Simulation summary

When NiI2 (R-3m) is measured, a = 3.922, c = 19.808 Å (rhombohedral R-3m layered, 300 K, hexagonal setting, neutron diffraction). We ran vdW-DF3-opt2 on CdCl2-type nickelous iodide in R3̄m and found that its unit-cell parameter a is 3.915 Å and its c-axis lattice parameter is 18.877 Å.

In the lab, LiAlSi2O6 (C2/c) shows a shear modulus of 72 GPa (spodumene, single crystal, 298 K, isotropic aggregate value) and a Poisson's ratio of 0.26 (spodumene, isotropic Voigt-Reuss-Hill average from single-crystal elastic constants). In the lab, LiAlSi2O6 (keatite type, P41212) shows a Young's modulus of 118 GPa (ceramic). When LiAlSi2O6 in C2/c is calculated with MS2, the orientation-averaged shear modulus G is 83.6 GPa, the orientation-averaged Young's modulus is 211 GPa, the Poisson's ratio (polycrystalline average) is 0.260, the elastic tensor component C11 is 228 GPa, the elastic tensor component C12 is 96.7 GPa and the elastic tensor component C13 is 107 GPa.

As measured, ZrB2 (P6/mmm) has a volume of 10.18 Å³/atom (diffraction). We ran LDA on AlB2-type ZrB2 in P6/mmm and found that its volume is 9.9 Å^3/atom.

We ran rev-vdW-DF2 on η-TiNi3 in P63/mmc and found that its K0 is 202 GPa.

In the lab, YPtSb (F-43m) shows a = 6.538 Å (polycrystal, powder X-ray diffraction at room temperature). When half-Heusler yttrium platinum antimonide is calculated with r2SCAN+D4, the unit-cell parameter a is 6.565 Å.

As measured, NaGe3P3 (Pmc21) has an optical gap of 2.06 eV (at an unstated temperature, by diffuse reflectance). We ran HSE06+D3 on NaGe3P3 in Pmc21 and found that its calculated VBM–CBM gap is 1.69 eV.

Experimentally, LiB3O5 (Pna21) has a formation enthalpy of -1113.7 kcal/mol for Li2B6O10 (polycrystal, 298 K, solution calorimetry). We ran LDA on LBO (LBO) and found that its formation energy per atom is -2.72 eV/atom.

Experiment gives Cu2O(SO4) (C2/m) a = 9.355, b = 6.312, c = 7.628 Å (monoclinic dolerophanite, C2/m setting, x-ray diffraction, on the paper's own axes). When copper(II) oxysulfate in C2/m is calculated with PBE0, the unit-cell parameter a is 9.441 Å, the cell length b is 6.348 Å, the c-axis lattice parameter is 7.787 Å and the lattice angle β is 123.39 degrees.